Calculated properties

Compound & Space group & Case & Functional & Remark & Result & lab value \\
\hline
BaPb2Te3 & P-3m1 & - & MS-B86bl & - & calculated E_g (direct) 1.378 eV & - \\
Ge3Si6C & Cm & -3% uniaxial strain along [001] & HISS & - & calculated E_g (direct) 1.217 eV; E(ε) − E(0) 12.28 meV/atom; σ_uniaxial (tensile > 0) -7.104 GPa & - \\
InLi₂BS₄ & I4̄ & - & HSE06 & - & calculated E_g (direct) 4.144 eV; orientationally averaged effective hole mass (harmonic average) 0.696 m_e & - \\
ordered HgTeSe₁.₅S₀.₅ & Cm & biaxially strained by -1.5% in the (001) plane & r²SCAN+D4 & - & calculated E_g (direct) 0.836 eV & - \\
magnesium monoxide & P3m1 & +2.4% shear deformation between [11̄00] and [112̄0] & r²SCAN+D4 & - & calculated E_g (direct) 4.280 eV & unstrained MgO (magnesia, Fm-3m): band gap = 7.8 eV \\
NaScTe₂ & P3̄m1 & - & vdW-DF2 & - & calculated E_g (direct) 1.207 eV & - \\
BiNbO4 & Pbcn & - & RS-DDH+SOC & - & calculated E_g (direct) 3.530 eV & BiNbO4 (P-1): optical gap = 3.36 eV (at an unstated temperature, by diffuse reflectance, on a polycrystal) \\
ordered Sn₀.₂₅Ge₀.₇₅S & Pm & biaxially strained by +1.2% in the (001) plane & HSE06 & - & calculated E_g (direct) 1.960 eV & Sn0.25Ge0.75S (Pnma): smallest direct gap = 1.43 eV (nanostructure, diffuse reflectance) \\
rhombohedral barium bismuth oxide & - & +1.12% shear deformation between [11̄00] and [0001] & HSE06 & doubtful: the cells may differ in a second way, such as a distortion that only some of them made, so their differences needn't come from the stated change & calculated E_g (direct) 2.028 eV; E(ε) − E(0) -0.342 meV/atom; τ 0.263 GPa & - \\
cubic barium difluoride & - & initial structure: fluorite & HSE06 & - & calculated E_g (direct) 8.859 eV & smallest direct gap = 11.0 eV (far-UV reflectance) \\
PdKRbH₂ & I4mm & - & PBEsol & - & calculated E_g (direct) 1.163 eV & - \\
BiLi₂Rb₄Sb & Amm2 & uniaxial strain ε = -3% along [001] & HSE12 & - & calculated E_g (direct) 1.405 eV; E(ε) − E(0) 1.890 meV/atom; σ_uniaxial (tensile > 0) -0.492 GPa & - \\